BaBrF5Pb2 (P4/mmm); r2SCAN+rVV10; volume per atom: 19 Å³ per atom
Al5CoY (P4/mmm); DFT-r2SCAN; volume per atom: 17 Å³ per atom
P4SZr4 (I4/m); DFT-r2SCAN; volume per atom: 20 Å³ per atom
ScCu2Tl (Fm-3m); DFT-r2SCAN; volume per atom: 16 Å³ per atom
AuPSn (Cc); DFT-r2SCAN; volume per atom: 23 Å³ per atom
C2CaNa2O6 (P1); DFT-r2SCAN; volume per atom: 12 Å³ per atom [measured: C2CaNa2O6 (Pbca): volume = 12.20 Å³/atom (296 K, diffraction)]
Al3LiN4Sr (P-1); DFT-r2SCAN; volume per atom: 11 Å³ per atom
CeO4Si (I4_1/amd); r2SCAN+rVV10; volume per atom: 13 Å³ per atom [measured: volume = 12.49 Å³/atom (diffraction)]
AlF7Zr (Cmme); DFT-r2SCAN; volume per atom: 11 Å³ per atom
ScHf2Ti5N8 (I4/mmm); DFT-PBEsol; volume per atom: 10 Å³ per atom
C5H4 (C2/m); r2SCAN+rVV10; volume per atom: 6 Å³ per atom
H6I2N2Zn (Fmm2); HSE06+D3; volume per atom: 15 Å³ per atom
KNbO5Ta (Amm2); r2SCAN+rVV10; volume per atom: 12 Å³ per atom
γ-H2Mg (Pbcn); DFT-r2SCAN; volume per atom: 10 Å³ per atom [measured: H2Mg (P42/mnm): volume = 10.27 Å³/atom (diffraction)]
Cd6Tm2Zn (P6/mmm); DFT-r2SCAN; volume per atom: 22 Å³ per atom
ordered W0.5Mo0.5O3 (Pc); r2SCAN+rVV10; volume per atom: 13 Å³ per atom
Bi2MoZr6 (P-62m); DFT-PBEsol; volume per atom: 22 Å³ per atom
KTlSe (P213); DFT-r2SCAN; volume per atom: 36 Å³ per atom
SrZnAsF (P4/nmm); DFT-r2SCAN; volume per atom: 19 Å³ per atom
CaN2Se2Th2 (R-3m); DFT-r2SCAN; volume per atom: 22 Å³ per atom
HgS2Ta (P-6m2); vdW-DF-cx; volume per atom: 21 Å³ per atom
InPS4 (I-4); r2SCAN+rVV10; volume per atom: 24 Å³ per atom [measured: volume = 23.87 Å³/atom (diffraction)]
As2SeTe2 (R-3m); rev-vdW-DF2; volume per atom: 27 Å³ per atom
K2NaNb2O2(PO4)3 (Cc); DFT-r2SCAN; volume per atom: 14 Å³ per atom